Computed values

[HSE06] AgAsSe₂ (space group R-3m): energy of formation = -0.07 eV per atom [expt.: AgAsSe2 (phase not stated): formation enthalpy = -54.4 kJ/mol, or -0.141 eV/atom (298 K, EMF)]
[LAK] L10 TiRh: volume = 15.3 Å³ per atom [expt.: volume = 14.95 Å³/atom (diffraction)]
[LDA] cubic perovskite KMnF3 (space group Pm-3m): volume = 13.6 Å³ per atom [expt.: volume = 14.68 Å³/atom (240 K, diffraction)]
[LAK] YMnO3 (space group P63cm): spin moment of Mn = 3.25 μB [expt.: ordered moment = 3.3 μB (hexagonal, for Mn, 10 K, neutron powder diffraction)]
[PBE0] orthoferrosilite (ferrous metasilicate) (remark: in its own antiferromagnetic order): net moment = 0.00 μB per atom
[r²SCANh] beta-Ga2Se3 (space group Cc): lattice constant a = 6.714 Å, lattice constant b = 11.805 Å, lattice constant c = 6.679 Å, cell angle β = 108.56 degrees [expt.: a = 6.66 Å (diffraction structure determination, on the paper's own axes)]
[r²SCAN0] SrGeO3 (space group Pm-3m): isotropic shear modulus = 148 GPa, isotropic Young's modulus = 362 GPa, isotropic Poisson's ratio = 0.219, elastic constant C11 = 366 GPa, elastic constant C12 = 139 GPa, elastic constant C13 = 139 GPa
[B3LYP] farringtonite magnesium phosphate (space group P2₁/c): theoretical band gap = 7.30 eV
[revPBE] orthorhombic strontium zirconate (space group Pnma): volume = 14.4 Å³ per atom [expt.: volume = 13.79 Å³/atom (diffraction)]
[r²SCAN+D3] InSb₂S₄Cl (space group C2/m): lattice constant a = 19.905 Å, lattice constant b = 3.847 Å, lattice constant c = 11.531 Å, cell angle β = 118.26 degrees [expt.: a = 19.877, b = 3.852, c = 11.484 Å (293 K, X-ray diffraction, on the paper's own axes)]
[PBE0] Cs₃Cu₂I₅ (space group Pnma), based on the r²SCAN-rVV10 crystal structure: theoretical least direct gap = 4.56 eV [expt.: optical gap = 4.1 eV (300 K, lowest peak of the photoluminescence excitation spectrum)]
[CAM-B3LYP] cubic yttrium oxide, with r2SCAN cell and atomic positions: theoretical least direct gap = 8.82 eV [expt.: band gap = 5.6 eV (approximate)]
[vdW-DF-cx] thallium bismuth sulfide (space group R-3m): energy of formation = -0.46 eV per atom
[PBE+D3] tetragonal cesium superoxide: net moment = 0.33 μB per atom
[BLYP] parascandolaite (potassium magnesium fluoride): elastic constant C33 = 116 GPa, elastic constant C44 = 43.4 GPa, elastic constant C66 = 43.4 GPa [expt.: C44 = 49.83 GPa]
[LDA] alpha-dibismuth trimolybdenum dodecaoxide: volume = 13.2 Å³ per atom [expt.: volume = 14.13 Å³/atom (296 K, diffraction)]
[SCAN] CuSe₃Br (space group Pmna): lattice constant a = 14.330 Å, lattice constant b = 4.817 Å, lattice constant c = 7.519 Å [expt.: a = 14.363, b = 4.488, c = 7.696 Å (diffraction, on the paper's own axes)]
[OFR2] chalcopyrite copper aluminum disulfide (space group I-42d): bulk modulus = 90 GPa [expt.: bulk modulus = 99 GPa (300 K, X-ray diffraction under pressure)]
[G₀W₀@r²SCAN] BiTeCl (space group P63mc), on the r2SCAN+rVV10 structure: theoretical least direct gap = 2.17 eV [expt.: band gap = 0.7 eV (polar hexagonal layered, optical spectroscopy)]
[HSE06] chalcopyrite zinc germanium phosphide: highest phonon at Γ with LO-TO splitting = 411 cm⁻¹
[HSE06] Tl2CeP2S7 (space group P21/c): energy of formation = -0.89 eV per atom
[revPBE+D3] tetragonal Na3PS4 (space group P-421c) (remark: the highest of several in any direction): LO phonon at Γ = 554 cm⁻¹
[revPBE+D3] TmPt₃ (space group Pm-3m): lattice constant a = 4.020 Å [expt.: a = 4.042 Å (ordered Cu3Au type)]
[r²SCAN+D3] LaCoGe3 (space group I4mm): spin moment of Co = 0.00 μB
[PBEsol] Ba2Cu3O4Cl2 (space group I4/mmm): energy of formation = -1.57 eV per atom
[HSE06+D3] tetragonal PbTiO3 (space group P4mm): theoretical band gap = 2.89 eV
[vdW-DF2] α-ThSi2-type lanthanum disilicide (space group I4₁/amd): lattice constant a = 4.531 Å, lattice constant c = 13.876 Å [expt.: a = 4.281, c = 13.75 Å (α-ThSi2 type)]
[revPBE] beryllium silicate (space group R-3): theoretical band gap = 5.86 eV [expt.: band gap = 8.5 eV (single crystal, 300 K, estimate from VUV reflection and luminescence excitation spectra)]
[revPBE+D3] monticellite (calcium magnesium orthosilicate) (space group Pnma): lattice constant a = 11.074 Å, lattice constant b = 6.378 Å, lattice constant c = 4.830 Å [expt.: a = 11.105, b = 6.381, c = 4.821 Å (diffraction, on the paper's own axes)]
[r²SCANh] 2H-zinc sulfide: energy of formation = -1.02 eV per atom [expt.: ZnS (zinc blende, F-43m): formation enthalpy = -203 kJ/mol (298 K)]
[r²SCANh] cerium tetraboride (space group P4/mbm): volume = 10.8 Å³ per atom [expt.: volume = 10.64 Å³/atom (diffraction)]
[HSEsol] α-PbAlO(BO₃): bulk modulus = 89 GPa